NaAs4O6Br (Pnma): calculated and measured properties

Volume. Calculations give 16.29 Å³/atom with r²SCAN+rVV10. In the lab it is 16.65 Å³/atom (diffraction).